Simulation summary

Crystal  Symmetry  System  Method  Remark  Atomic volume [Å^3/atom]  expt.
Co$_5$Al  P4/mmm, No. 123  -  HSE06  doubtful  12  -
CV$_2$  P-3m1, No. 164  -  MS0  -  11  CV2 (Pbcn): volume = 10.99 Å³/atom (diffraction)
NbGeC$_2$  P3m1, No. 156  (0001) in-plane biaxial strain of +1%  MACE-MPA-0 (machine-learned potential)  -  13  -
LiZnGe  P6$_3$/mmc, No. 194  -  HSE06  -  16  LiZnGe (P-6m2): volume = 16.49 Å³/atom (diffraction)
Ta$_3$NbW$_2$Ag$_2$  Pmm2, No. 25  -  MACE-MPA-0 (machine-learned potential)  doubtful: it relaxed to a cell whose proportions differ from the given one's by over 8%  18  -
CCl$_4$  C2/c, No. 15  8 GPa  LDA  -  17  -
MgCd3Zn2Te6  Cm  -  MACE-MPA-0 (machine-learned potential)  -  34  -
LiCa5Ag5Sn  Imm2  -  r2SCAN  -  24  -